Computed values

TlI-type thallium bromide
functional: GGA-PBE
volume: 37 Å³ per atom
expt.: TlBr (Pm-3m): volume = 31.52 Å³/atom (diffraction)